Computed values

PtScGe in Pnma
functional: r²SCAN
net moment: 0.00 μB/atom

Tl2SbAsO6 in P-31c
functional: r²SCAN
share of Tl s in the valence edge: 51 %

IrRhTe4 in P-3m1
functional: r²SCAN
net moment: 0.00 μB/atom

Zn2La in Imma
functional: PBE
shear modulus: 18.7 GPa
Young's modulus: 50 GPa

CuNi3Li2Si2 in P-4m2
functional: r²SCAN
net moment: 0.00 μB/atom

potassium digermanate in P-43m
functional: r²SCAN
density: 2.95 g/cm³
energy above competing phases: 101 meV/atom
cohesive energy: 4.46 eV/atom

MgAgCsSe2 in I-4m2
functional: HSEsol
net moment: 0.00 μB/atom

IrRh3Fe4 in Im-3m
functional: r²SCAN
energy of formation: -0.22 eV/atom

Cr2VO7 in P21
functional: r2SCAN+U
net moment: 0.00 μB/atom

(H3O)2Sr(SO4)2 in P-3
functional: an optimally tuned hybrid with spin-orbit coupling
calculated band gap: 10.38 eV

Na2Pd2O3 in P21/m
functional: r²SCAN
energy of formation: -1.01 eV/atom

AgLuS2 in I41md
functional: PBE
energy of formation: -1.26 eV/atom

Lu2CI in I4_1/amd
functional: r²SCAN
density: 9.38 g/cm³
energy above competing phases: 548 meV/atom
cohesive energy: 4.73 eV/atom
states at Fermi level: 0.39 per eV per atom

FeMnAsTe in Pmm2
functional: HSE06
calculated band gap: 0.16 eV

GdCs5S4 in C2/c
functional: PBE
volume: 46.2 Å³/atom

Li9C4N11 in I-4
functional: HSE06
calculated least direct gap: 5.07 eV

praseodymium orthoferrite (FePrO3)
functional: r2SCAN+U
volume: 12.1 Å³/atom
experiment: volume 11.90 Å³/atom (diffraction)

WSeBr4 in P-1
functional: r2SCAN+rVV10
volume: 29.5 Å³/atom

LuScB2O6 in R-3
functional: PBE
volume: 10.9 Å³/atom

tellurium dioxide in P4_12_12
functional: r²SCAN
energy of formation: -1.06 eV/atom
experiment: formation enthalpy -321.7 kJ/mol (298 K)

SrCaCu4O4 in I-4m2, no spin
functional: r²SCAN
volume: 13.9 Å³/atom

ThYb3CeO5 in R3m
functional: r2SCAN+U
volume: 15.0 Å³/atom

iron(II) oxide in C2/c
functional: r2SCAN+U
density: 5.67 g/cm³
experiment: FeO (wuestite, Fm-3m): density 6 g/cm³

InNaF4 in P2/c
functional: HSE06
volume: 14.5 Å³/atom

TaRhTe4 in C2/m
functional: HSE06
calculated band gap: 0.00 eV

SrAgSeF in P4/nmm
functional: r2SCAN+rVV10
density: 6.16 g/cm³
energy above competing phases: -35 meV/atom
cohesive energy: 4.46 eV/atom

protactinium pentafluoride in I422
functional: HSE06
calculated least direct gap: 4.62 eV

PtRe3Ti4 in Im-3m
functional: PBE
energy of formation: -0.56 eV/atom

rock-salt LaP in Fm-3m
functional: HSEsol
net moment: 0.00 μB/atom

IrFeBr6 in P-31c
functional: r2SCAN+U+rVV10
density: 5.68 g/cm³
energy above competing phases: -3 meV/atom

H-LaBO3 in P21/m
functional: PBE
energy of formation: -3.08 eV/atom

AgCs4F5 in I4
functional: HSE06
calculated least direct gap: 4.78 eV